According to HISS, monoclinic Ba₃Mn₂Cd₄Sb₆ (C2/m, monoclinic) has a theoretical bandgap energy E_g from HISS of 1.08 eV and a theoretical E_g^dir − E_g (HISS) of 0.05 eV.

According to HISS, BaIr2P2 (P3121) has a theoretical bandgap energy E_g from HISS of 0.60 eV and a theoretical E_g^dir − E_g (HISS) of 0.00 eV.

At the HISS level, orthorhombic Ag₂Cd₅In₄Se₁₂ (I222, orthorhombic) shows a theoretical bandgap energy E_g from HISS of 1.75 eV and a theoretical E_g^dir − E_g (HISS) of 0.00 eV.

At the HISS level, cubic barium tin oxide shows a theoretical bandgap energy E_g from HISS of 3.60 eV and a theoretical E_g^dir − E_g (HISS) of 0.41 eV. Measurements on it find a band gap of 2.99 eV (cubic perovskite, single crystal, 300 K, optical absorption).

According to HISS, monoclinic WOSCl₆ (C2, monoclinic) has a theoretical bandgap energy E_g from HISS of 1.69 eV and a theoretical E_g^dir − E_g (HISS) of 0.02 eV.

At the HISS level, hexagonal NaRaP (P6₃/mmc, hexagonal) shows a theoretical bandgap energy E_g from HISS of 1.69 eV and a theoretical E_g^dir − E_g (HISS) of 0.00 eV.

At the HISS level, tetragonal Cu₃GaTe₂I₂ (P4̄m2, tetragonal) shows a theoretical bandgap energy E_g from HISS of 1.63 eV and a theoretical E_g^dir − E_g (HISS) of 0.00 eV.